Calculated properties

Q: What does DFT-r2SCAN give for tetragonal NiRh4 (I4/m, #87)?
A: The bulk modulus B0 is 259 GPa.

Task: estimate the DFT-r2SCAN result for tetragonal ordered Ga0.5Al0.5P (P-4m2, #115).
Answer: bulk modulus B0 89 GPa

Task: estimate the DFT-r2SCAN result for inverse spinel Mg2SnO4 (Imma, #74).
Answer: bulk modulus B0 147 GPa

Q: What does DFT-r2SCAN give for Rb3NpO4(OH)2·3H2O (C2/c)?
A: The bulk modulus B0 is 28 GPa.

Q: What does r2SCAN+rVV10 give for BaSe (Pm-3m)?
A: The bulk modulus B0 is 45 GPa.
Experiment gives BaSe (Fm-3m) a bulk modulus of 43 GPa (high-pressure x-ray diffraction).

Task: estimate the DFT-r2SCAN result for Zr5Rh4Cu (P4/mmm).
Answer: bulk modulus B0 164 GPa

Q: What does DFT-r2SCAN give for Mn6FeSnN2 (P4/mmm)?
A: The bulk modulus B0 is 125 GPa.

Q: What does DFT-r2SCAN give for monoclinic Ti5MoN6 (C2/m, #12)?
A: The bulk modulus B0 is 307 GPa.

Q: What does r2SCAN+rVV10 give for β-BiI (C2/m, #12)?
A: The bulk modulus B0 is 16 GPa.

Task: estimate the DFT-r2SCAN result for Ca2V2O7(O2) (C2/c).
Answer: bulk modulus B0 43 GPa

Task: estimate the r2SCAN+rVV10 result for trigonal Sn2AsTe (P-3m1, #164).
Answer: bulk modulus B0 56 GPa

Task: estimate the DFT-r2SCAN result for tetragonal La2VIr3Ge4 (P-4m2, #115).
Answer: bulk modulus B0 142 GPa

Task: estimate the DFT-r2SCAN result for D019 Ti3Al.
Answer: bulk modulus B0 121 GPa
Experiment gives it a bulk modulus of 113 GPa.

Task: estimate the r2SCAN+rVV10 result for triclinic CaPS4 (P-1, #2).
Answer: bulk modulus B0 17 GPa

Task: estimate the DFT-r2SCAN result for rhombohedral Sc3Ti5N8 (R-3m, #166).
Answer: bulk modulus B0 264 GPa

Task: estimate the DFT-r2SCAN result for orthorhombic ScVO4 (Cmcm, #63).
Answer: bulk modulus B0 91 GPa
Experiment gives ScVO4 (zircon, I41/amd) a bulk modulus of 178 GPa (300 K, high-pressure powder XRD).

Q: What does DFT-r2SCAN give for cubic TiFeCoGe (F-43m, #216)?
A: The bulk modulus B0 is 183 GPa.

Q: What does DFT-r2SCAN give for Gd2Co7-type Th2Fe7?
A: The bulk modulus B0 is 116 GPa.

Task: estimate the DFT-r2SCAN result for Ho3Cu4Si4 (Immm).
Answer: bulk modulus B0 118 GPa

Task: estimate the DFT-r2SCAN result for orthorhombic Ti5Te (Cmmm, #65).
Answer: bulk modulus B0 107 GPa

Q: What does DFT-r2SCAN give for tetragonal ordered SrMg0.5Zn0.5 (P4/mmm, #123)?
A: The bulk modulus B0 is 23 GPa.

Q: What does DFT-r2SCAN give for NaO3 (Imm2)?
A: The bulk modulus B0 is 30 GPa.

Task: estimate the r2SCAN+U result for MnHP2O7 (P21/c).
Answer: bulk modulus B0 40 GPa

Q: What does DFT-r2SCAN give for cubic TmNiBi (F-43m, #216)?
A: The bulk modulus B0 is 93 GPa.

Q: What does DFT-r2SCAN give for trigonal ordered Hf0.5Zr1.5N (P-3m1, #164)?
A: The bulk modulus B0 is 163 GPa.

Q: What does DFT-r2SCAN give for hexagonal La3Pt2CuIn3 (P-62m, #189)?
A: The bulk modulus B0 is 84 GPa.

Q: What does DFT-r2SCAN give for La3Rh4P4 (Immm)?
A: The bulk modulus B0 is 137 GPa.

Task: estimate the DFT-r2SCAN result for cubic Zr2FeCo (Fm-3m, #225).
Answer: bulk modulus B0 132 GPa

Task: estimate the DFT-r2SCAN result for cubic ScNiZnAl (F-43m, #216).
Answer: bulk modulus B0 120 GPa

Q: What does DFT-r2SCAN give for tetragonal CoAl5 (I4/mcm, #140)?
A: The bulk modulus B0 is 110 GPa.

Task: estimate the DFT-r2SCAN result for CoAsP (P21/c).
Answer: bulk modulus B0 158 GPa

Q: What does DFT-r2SCAN give for orthorhombic Ca2PF (Pmmn, #59)?
A: The bulk modulus B0 is 60 GPa.